First-principles data

At the GGA-PBEsol level, the (101) surface of ThCr2Si2-type SrCo2P2 in I4/mmm (3.5 Å film) shows a maximum spin magnetic moment on a single atom of 0.637 μB.

At the GGA-PBE level, a neutral indium vacancy (10-fold site) in In5Bi in R-3m (calculated in a cell of 24 atoms) shows an average DOS within approximately ±0.4 eV of the Fermi level of 0.452 states/eV per atom.

According to PBE+U, FeCoC2O6 in R-3 has a maximum spin magnetic moment on a single atom of 3.639 μB.

At the GGA-PBE level, the (110) surface of Li3Au in Fm-3m (6.6 Å film) shows an E_vac − EF of 3.42 eV.

At the LDA level, Pb substituting for Al (next to 3 As and 1 P) in Al2PAs in R3m (under +0.5% of biaxial strain in the (0001) plane ({111} on the underlying cubic axes), 1 in 14) shows a calculated widest gap in the density of states around EF of 1.149 eV and a calculated HOMO-LUMO gap of 0.000 eV.

At the MACE-MPA-0 (machine-learned potential) level, WMnAs in P4/nmm shows a lowest ω_opt(Γ) (< 0 if imaginary) of 44.10 cm⁻¹.

According to PBE+U, CuCrS2 in R3m has a calculated widest gap in the density of states around EF of 0.583 eV and a calculated HOMO-LUMO gap of 0.583 eV. In experiments on CuCrS2 (R3m), the band gap is 0.83 eV (nanostructure, UV-vis-NIR absorption).

At the WC level, Cs4NF in C2/m (remark: doubtful: it includes the strain energy of another functional's geometry) shows a formation energy from the elements of -0.84 eV per atom.

At the GGA-PBE level, a neutral Te vacancy (next to 3 Sc) in ScGe2SbTe5 in P3m1 (36-atom cell) shows a calculated widest gap in the density of states around EF of 0.613 eV and a calculated HOMO-LUMO gap of 0.000 eV.

According to GGA-PBEsol, the (11-20) surface of ZnZrO3 in R3c (5.3 Å thick) has an EA of 3.71 eV.

According to MACE-MPA-0 (machine-learned potential), the (110) surface of MnFePdSi in F-43m (4.1 Å thick) has a specific surface energy of 1.32 J/m².

At the GGA-PBEsol level, HfZrTiN3 in Imm2 shows an average DOS within approximately ±0.4 eV of the Fermi level of 0.392 states/eV per atom.

According to GGA-PBEsol, the (10-10) surface of TaNbN2 in P-3m1 (10.0 Å thick) has an average nearest-neighbor distance ⟨dNN⟩ of 2.158 Å, a geometric slab thickness excluding atomic radii of 8.755 Å and a smallest interatomic separation of 2.072 Å.

At the GGA-PBE level, the (10-10) surface of NiAs-type VP (8.0 Å thick) (remark: doubtful: it includes the strain energy of another functional's geometry) shows a specific surface energy of 1.60 J/m².

According to optB86b-vdW, Sn3Si5 in R3 (remark: doubtful: it includes the strain energy of another functional's geometry) has a formation energy from the elements of 0.27 eV per atom.

According to rev-vdW-DF2, a neutral tellurium vacancy (next to 3 W) in MoWTe4 in P-6m2 (pure-element reservoirs, 24-atom supercell) has an energy of formation of 2.84 eV.